| Compound | Space group | Case | Functional | Remark | Result | experiment |
|---|---|---|---|---|---|---|
| CdPb4S5 | I4/mmm | - | HSE06 | - | lattice constant a 4.186 Å; lattice constant c 29.35 Å; density 7.111 g/cm³; mean distance to the nearest neighbour 2.725 Å; shortest distance from S to its first shell of neighbours 2.598 Å; longest distance from S to its first shell of neighbours 3.295 Å | - |
| Sr3Ge2O7 | I4/mmm | uniaxial strain ε = -1.5% along [110] | r2SCAN | - | lattice constant a 3.802 Å; lattice constant c 20.09 Å; density 5.950 g/cm³; mean distance to the nearest neighbour 2.069 Å; shortest distance from O to its first shell of neighbours 1.901 Å; longest distance from O to its first shell of neighbours 1.927 Å | - |
| AgC2N3 | Pnma | - | r2SCAN | - | lattice constant a 16.08 Å; lattice constant b 3.501 Å; lattice constant c 6.207 Å; density 3.306 g/cm³; mean distance to the nearest neighbour 1.339 Å | a = 16.133, b = 3.612, c = 5.983 Å (diffraction, on the paper's own axes) |
| vacancy-ordered double perovskite cesium tellurium iodide | - | - | HSE06 | - | lattice constant a 11.98 Å; density 4.461 g/cm³; mean distance to the nearest neighbour 3.222 Å | a = 11.72 Å (cubic), density = 4.7 g/cm³ (cubic) |
| Ga2AlB2P5 | R3m | - | r2SCAN | - | lattice constant a 3.604 Å; lattice constant c 44.76 Å; density 3.393 g/cm³; mean distance to the nearest neighbour 2.137 Å; shortest distance from Ga to its first shell of neighbours 2.271 Å; longest distance from Ga to its first shell of neighbours 2.333 Å | - |
| Zr3Ga3Al2 | Pmmm | under biaxial strain of +1.5% in the (100) plane | r2SCAN | - | lattice constant a 3.971 Å; lattice constant b 4.267 Å; lattice constant c 8.715 Å; density 6.035 g/cm³; mean distance to the nearest neighbour 2.842 Å; shortest distance from Ga to its first shell of neighbours 2.779 Å | - |
| cadmium aluminate | Imma | under biaxial strain of +4.5% in the (001) plane | HSE06 | - | lattice constant a 6.056 Å; lattice constant b 6.307 Å; lattice constant c 8.090 Å; density 4.952 g/cm³; mean distance to the nearest neighbour 1.889 Å; shortest distance from Al to its first shell of neighbours 1.807 Å | - |
| Ta2Co5NiAl4 | I4/mmm | - | r2SCAN | - | lattice constant a 3.943 Å; lattice constant c 18.79 Å; density 9.357 g/cm³; mean distance to the nearest neighbour 2.472 Å | - |
| BaFe4InO7 | F-43m | - | r2SCAN | not the ground state | lattice constant a 8.850 Å; density 5.631 g/cm³; mean distance to the nearest neighbour 2.042 Å | - |
| Ga2Al2AsSb3 | Pmm2 | Pmm2 order | HSE06 | - | lattice constant a 4.270 Å; lattice constant b 8.541 Å; lattice constant c 6.027 Å; density 4.787 g/cm³; mean distance to the nearest neighbour 2.565 Å | - |
| Ba2PtNiS6 | Fm-3m | under 1 GPa | r2SCAN | - | lattice constant a 9.450 Å; density 5.673 g/cm³; mean distance to the nearest neighbour 2.531 Å; shortest distance from Pt to its first shell of neighbours 2.408 Å; longest distance from Pt to its first shell of neighbours 2.408 Å; change in volume -1.202 % | - |
| C28H20N2O2S2 | P21/c | - | r2SCAN+D3(BJ) | - | lattice constant a 5.511 Å; lattice constant b 11.33 Å; lattice constant c 17.29 Å; density 1.510 g/cm³; mean distance to the nearest neighbour 1.174 Å; β of the conventional cell 101.6 ° | a = 5.572 Å (single crystal, 123 K, single-crystal X-ray diffraction, on the paper's own axes) |
| sulfur | P-1 | under 1 GPa | rev-vdW-DF2 | - | lattice constant a 5.236 Å; lattice constant b 9.510 Å; lattice constant c 14.09 Å; density 2.212 g/cm³; mean distance to the nearest neighbour 2.067 Å | S (phase not stated) at ambient pressure: density = 2 g/cm³ (293 K, lower of two allotrope values) |
| Rb4NiCo2O6 | P-1 | - | PBE+U | - | lattice constant a 5.777 Å; lattice constant b 5.787 Å; lattice constant c 8.077 Å | - |
| Al3GaP4S12Se4 | P1 | under biaxial strain of -0.5% in the (001) plane | r2SCAN | - | lattice constant a 7.987 Å; lattice constant b 8.804 Å; lattice constant c 9.937 Å; density 2.859 g/cm³; mean distance to the nearest neighbour 2.114 Å; shortest distance from Al to its first shell of neighbours 2.271 Å | - |
| NbSn4S6Se4 | P3m1 | - | r2SCAN+D3(BJ) | - | lattice constant a 3.668 Å; lattice constant c 30.23 Å; density 5.073 g/cm³; mean distance to the nearest neighbour 2.596 Å | - |